First-principles data

| Crystal | Symmetry | System | Functional | Result | experimental value |
|---|---|---|---|---|---|
| WInAl2 | I4/mmm | - | GGA-PBEsol | min. optical phonon freq. at Γ (imag. as negative) 87.29 1/cm | - |
| Ca2AsPS6 | R3 | +1% biaxial strain in the (0001) plane | rVV10 | min. optical phonon freq. at Γ (imag. as negative) 42.66 1/cm | - |
| BaSr5SPo3Te2 | Cm | - | GGA-PBEsol | min. optical phonon freq. at Γ (imag. as negative) 36.42 1/cm | - |
| Cr3MnAl2 | P4mm | - | MACE-MPA-0 (machine-learned potential) | min. optical phonon freq. at Γ (imag. as negative) 129.5 1/cm | - |
| AuAgAl2 | P4/mmm | - | EAM (force field) | min. optical phonon freq. at Γ (imag. as negative) 81.69 1/cm | - |
| Sc2In2S | R-3m | -1% uniaxial strain along [11-20] | PET-MAD-S 1.6 (machine-learned potential) | min. optical phonon freq. at Γ (imag. as negative) 46.10 1/cm | - |
| Li4SrSb2 | R-3m | - | GGA-PBEsol | min. optical phonon freq. at Γ (imag. as negative) 65.21 1/cm; direction-averaged optical dielectric constant 9.589; polarization-averaged long-wavelength refractive index 3.097 | - |
| Ba3CaSe4 | Cmmm | - | r²SCAN | min. optical phonon freq. at Γ (imag. as negative) 56.23 1/cm; mean κ_lat (T = 300 K) 3.009 W/m·K; average lattice thermal conductivity of the isotopically pure crystal at room temperature 3.039 W/m·K | - |
| ZrCu2Hg | Fm-3m | - | r²SCAN | min. optical phonon freq. at Γ (imag. as negative) 128.3 1/cm | - |
| NaGdSe2 | R-3m | - | MACE-MPA-0 (machine-learned potential) | min. optical phonon freq. at Γ (imag. as negative) 107.2 1/cm | - |
| rhombohedral tungsten disulphide | - | at 1.5 GPa | rev-vdW-DF2 | min. optical phonon freq. at Γ (imag. as negative) 294.5 1/cm; mean κ_lat (T = 300 K) 121.9 W/m·K; basal-plane (⊥ c) lattice thermal conductivity at room temperature 179.9 W/m·K; c-axis component of the lattice thermal conductivity tensor at room temperature 5.893 W/m·K; average lattice thermal conductivity of the isotopically pure crystal at room temperature 170.3 W/m·K | WS2 (P63/mmc) at ambient pressure: thermal conductivity 53 W/(m K) (bilayer), thermal conductivity 124 W/(m K) (in the basal plane, 295 K), thermal conductivity 1.7 W/(m K) (along c, 295 K) |
| YTi2N3 | I4/mmm | at 4.5 GPa | HSE06 | min. optical phonon freq. at Γ (imag. as negative) 193.5 1/cm | - |
| β-zirconium monosilicide | - | - | SOGGA | min. optical phonon freq. at Γ (imag. as negative) 167.5 1/cm | - |
| A15 Ta3Au | - | -0.5% biaxial strain in the (001) plane | EAM (force field) | min. optical phonon freq. at Γ (imag. as negative) 63.89 1/cm | - |
| Mo2S2SeTe | Cm | - | HSE06+D3(BJ) | min. optical phonon freq. at Γ (imag. as negative) 115.9 1/cm | - |
| Ta2Nb2CN | P3m1 | - | GGA-PBEsol | min. optical phonon freq. at Γ (imag. as negative) 73.70 1/cm | - |
| ScTiPt4Al2 | P4/mmm | - | GGA-PBEsol | min. optical phonon freq. at Γ (imag. as negative) -53.60 1/cm | - |
| La3Zn2Ga | Cmmm | - | HSE06 | min. optical phonon freq. at Γ (imag. as negative) 36.32 1/cm | - |
| chalcostibite copper antimony disulphide | Pnma | +1% uniaxial strain along [001] | r²SCAN | min. optical phonon freq. at Γ (imag. as negative) 35.50 1/cm; mean κ_lat (T = 300 K) 3.219 W/m·K; average lattice thermal conductivity of the isotopically pure crystal at room temperature 3.229 W/m·K | unstrained CuSbS2 (Pnma): thermal conductivity 1.5 W/(m K) (300 K) |
| zinc metasilicate ilmenite | - | - | GGA-PBEsol | min. optical phonon freq. at Γ (imag. as negative) 141.1 1/cm; mean κ_lat (T = 300 K) 11.58 W/m·K; basal-plane (⊥ c) lattice thermal conductivity at room temperature 13.44 W/m·K; average lattice thermal conductivity of the isotopically pure crystal at room temperature 11.83 W/m·K | - |
| CdMg3S3Se | R3m | - | GGA-PBEsol | min. optical phonon freq. at Γ (imag. as negative) 37.35 1/cm; direction-averaged optical dielectric constant 4.766; polarization-averaged long-wavelength refractive index 2.183; birefringence (n_e − n_o) -0.019 | - |
| Ca2AgO6I | R3 | +4.5% uniaxial strain along [1-100], other dimensions held | GGA-PBEsol | min. optical phonon freq. at Γ (imag. as negative) 64.24 1/cm; direction-averaged optical dielectric constant 3.876; polarization-averaged long-wavelength refractive index 1.969 | - |
| OsTlOCl4 | C2/m | - | rVV10 | min. optical phonon freq. at Γ (imag. as negative) 40.26 1/cm | - |
| Fe2Pt | Fd-3m | - | r²SCAN | min. optical phonon freq. at Γ (imag. as negative) 110.2 1/cm | - |